[DFT-HSE06] AlGaAsSb (space group No. 25), (001) biaxial strain, ε_∥ = -1.5%, ε_⊥ = 0: calculated minimum direct band gap = 1.079 eV
[HSEsol] TiZr2S3Se3 (space group No. 146): calculated minimum direct band gap = 1.453 eV
[GW (G0W0@HSE06)] ordered BCl1.5I1.5 (space group No. 6), at a pressure of 4.5 GPa: calculated minimum direct band gap = 4.750 eV
[MS-B86bl] Sr3Sc2O6 (space group I4/mmm): calculated minimum direct band gap = 2.933 eV
[r²SCANh] ZnO (space group R3m): calculated minimum direct band gap = 2.113 eV; vs measured: ZnO (adamantine, P63mc): band gap = 3.3 eV (300 K)
[evGW0@r²SCAN] MgPbSSe (space group No. 115), keeping the CdMgSSe lattice: calculated minimum direct band gap = 0.884 eV
[DD-r²SCANH] vacancy-ordered double perovskite Rb2TeBr6 (space group Fm-3m): calculated minimum direct band gap = 3.795 eV
[DFT-HSE06] ZnSrS2O8 (space group No. 164): calculated minimum direct band gap = 6.952 eV
[WC] Sc2YGaN4 (space group C2/m), on the lattice of Sc2InGaN4: calculated minimum direct band gap = 1.108 eV
[GW (G0W0@HSE06)] InCsTe2 (space group No. 119): calculated minimum direct band gap = 2.026 eV
[HISS] NaAgCdSiTe4 (space group I-4), on the lattice of NaAgZnSiTe4: calculated minimum direct band gap = 2.600 eV
[DFT-HSE06] InGeI2Br (space group No. 8): calculated minimum direct band gap = 2.065 eV
[DFT-HSE06] Y2LaO4I (space group No. 123): calculated minimum direct band gap = 3.407 eV, second-order elastic constant C11 = 175.8 GPa, second-order elastic constant C12 = 57.57 GPa, second-order elastic constant C13 = 18.19 GPa, second-order elastic constant C33 = 73.84 GPa, second-order elastic constant C44 = -2.44 GPa
[HISS+SOC] PbCaSeO6 (space group No. 149): calculated minimum direct band gap = 4.513 eV, Voigt–Reuss–Hill shear modulus = 52.53 GPa, Young's modulus E in the Hill approximation = 136.2 GPa, second-order elastic constant C11 = 261.5 GPa, second-order elastic constant C12 = 139.4 GPa, second-order elastic constant C13 = 51.39 GPa
[DFT (LDA)] HgAsOSe (space group No. 5): calculated minimum direct band gap = 1.156 eV
[r²SCAN+D3(BJ)] AlGaO3 (space group No. 160), at a pressure of 1.5 GPa: calculated minimum direct band gap = 3.518 eV; vs measured: AlGaO3 (alloy, R-3c): band gap = 6.45 eV (film, XPS energy-loss onset)